crystal	space group	system	theory	result	observed
Mo3SnTe8	Pmm2, No. 25	-	rev-vdW-DF2	theoretical density 7.270 g/cc; average nearest-neighbor distance 2.780 Å; unit cell dimension a 3.512 Å; length of lattice vector b 15.24 Å; c lattice constant 6.091 Å; mean Te-site bond distance (CN = 3) 2.861 Å	-
B2 NbRu	Pm-3m, No. 221	-	CHGNet 0.3.0 (machine-learned potential)	atomic volume 16.2 Å^3/atom	volume 16.14 Å³/atom (diffraction)
Mg3Zn2O5	R-3m, No. 166	at 8 GPa	rigid-ion Morse (force field)	atomic volume 9.0 Å^3/atom	-
Ta2WRu9	P4/mmm	-1% biaxial strain in the (001) plane	DFT (PBEsol)	unit cell dimension a 3.800 Å; c lattice constant 11.67 Å; theoretical density 14.35 g/cc; average nearest-neighbor distance 2.685 Å; d_min(W–first shell) 2.683 Å; distance from tungsten to the furthest atom in its first coordination sphere 2.687 Å	-
In3PAs2	I-4m2	-	r2SCAN+rVV10	C33 89.54 GPa; C44 40.33 GPa; ν (Hill average) 0.293; Vickers hardness predicted by an empirical model 4.584 GPa; polycrystalline longitudinal elastic wave velocity v_l 4.411 km/s; transverse sound velocity v_t of the polycrystalline aggregate 2.386 km/s	-
SnC	R-3m, No. 166	-	DFT (LDA)	C33 272.7 GPa; C44 23.85 GPa	-
Au7Ag3Sn2Bi3	P3m1, No. 156	at 3 GPa	DFT (PBE)	atomic volume 22.9 Å^3/atom	-
VNbN	P3m1, No. 156	-	PET-OMat-S (machine-learned potential)	C44 64.45 GPa; ν (Hill average) 0.327; polycrystalline longitudinal elastic wave velocity v_l 6.951 km/s; transverse sound velocity v_t of the polycrystalline aggregate 3.524 km/s; elastic-constant Debye temperature T_D 509.0 K	-